Calculated properties

With r2SCAN+D3(BJ), we obtain for Ca<sub>2</sub>PN<sub>3</sub> [#64] an average volume per atom of 12.3 Å3/atom.

Calculations on ordered In<sub>0.6</sub>Ga<sub>0.4</sub>P<sub>0.2</sub>Sb<sub>0.8</sub> [#44] with GGA-PBEsol yield an average volume per atom of 30.2 Å3/atom.

With r²SCAN, we obtain for LaZn2GaGe [Imm2] an average volume per atom of 19.6 Å3/atom.

Calculations on YCo4Sn2Ge4 [I-42m] with SevenNet-l3i5 (machine-learned potential) yield an average volume per atom of 16.7 Å3/atom.

With r2SCAN+D3(BJ)-ATM, we obtain for indium monophosphide [#136] an average volume per atom of 26.8 Å3/atom. When InP (F-43m) is measured, the volume is 25.41 Å³/atom (diffraction).

Calculations on PbHgMg<sub>4</sub>Se<sub>4</sub>Te<sub>2</sub> [#8] with GGA-PBEsol yield an average volume per atom of 30.3 Å3/atom.

Calculations on Mg3RuPd2Ge3 [P-62m] with GGA-PBEsol yield an average volume per atom of 15.9 Å3/atom.

Calculations on Sc3SeS2 [Immm] with r2SCAN+SOC yield an average volume per atom of 18.6 Å3/atom.

With r2SCAN+SOC, we obtain for In<sub>5</sub>Sr [#191] an average volume per atom of 27.7 Å3/atom.

With MACE-MPA-0 (machine-learned potential), we obtain for ordered NpAs<sub>0.25</sub>P<sub>0.75</sub> [#229] an average volume per atom of 19.8 Å3/atom.

Calculations on AgPdSrSi<sub>2</sub> [#119] with PET-OMat-S (machine-learned potential) yield an average volume per atom of 19.5 Å3/atom.

Calculations on GaSrF<sub>5</sub> [#15] with r²SCAN yield an average volume per atom of 15.6 Å3/atom.

With r²SCAN, we obtain for ordered Ga<sub>0.2</sub>Al<sub>0.8</sub>P<sub>0.4</sub>As<sub>0.6</sub> [#160] an average volume per atom of 21.9 Å3/atom.

With BEEF-vdW, we obtain for zinc-blende Si<sub>0.5</sub>Ge<sub>0.5</sub> an average volume per atom of 22.1 Å3/atom.

With r²SCAN, we obtain for Al<sub>3</sub>In<sub>2</sub>O<sub>8</sub> [#12] an average volume per atom of 10.5 Å3/atom.

With r2SCAN+D3(BJ)-ATM, we obtain for LaSeO3F [P21/m] an average volume per atom of 19.1 Å3/atom.

With WC, we obtain for GaYO<sub>3</sub> [#167] an average volume per atom of 11.1 Å3/atom.

Calculations on ordered SnS<sub>1.5</sub>Se<sub>0.5</sub> [#8] with r2SCAN+D3(BJ) yield an average volume per atom of 23.8 Å3/atom.

Calculations on Mg<sub>5</sub>CaSe<sub>6</sub> [#157] with GGA-PBEsol yield an average volume per atom of 27.3 Å3/atom.

Calculations on NiV [#123] with GGA-PBEsol yield an average volume per atom of 11.4 Å3/atom.

With BLYP, we obtain for SrMgIn3 [F222] an average volume per atom of 30.8 Å3/atom.

Calculations on CdMg<sub>2</sub>CaSe<sub>4</sub> [#139] with GGA-PBEsol yield an average volume per atom of 22.3 Å3/atom.

Calculations on SrYAu2Al2 [Pmn21] with GGA-PBEsol yield an average volume per atom of 21.5 Å3/atom.

With HSE06, we obtain for Al<sub>2</sub>CuAgSe<sub>4</sub> [#121] an average volume per atom of 23.3 Å3/atom.

With PET-OMat-S (machine-learned potential), we obtain for Au<sub>2</sub>CaSiGe [#42] an average volume per atom of 20.3 Å3/atom.

Calculations on ordered In<sub>0.5</sub>Al<sub>0.5</sub>As<sub>0.125</sub>P<sub>0.625</sub>Sb<sub>0.25</sub> [#1] with GGA-PBEsol yield an average volume per atom of 25.0 Å3/atom.

With r2SCAN+rVV10, we obtain for CoPt3Ni2 [C2/m] an average volume per atom of 13.1 Å3/atom.

Calculations on ordered Hf<sub>0.5</sub>Ti<sub>1.5</sub>VTa<sub>2</sub>C<sub>5</sub> [#6] with GGA-PBEsol yield an average volume per atom of 10.3 Å3/atom.

Calculations on Ga<sub>2</sub>Ru<sub>4</sub>Sc<sub>3</sub>Hf<sub>3</sub> [#139] with r2SCAN+SOC yield an average volume per atom of 17.2 Å3/atom.

Calculations on Na2CuN [P4/mmm] with MACE-MPA-0 (machine-learned potential) yield an average volume per atom of 21.6 Å3/atom.

With r2SCAN+D3(BJ)-ATM, we obtain for GaV<sub>4</sub>MgC<sub>2</sub> [#187] an average volume per atom of 12.3 Å3/atom.

With r²SCAN, we obtain for FeHf<sub>3</sub> [#63] (remark: doubtful) an average volume per atom of 19.0 Å3/atom.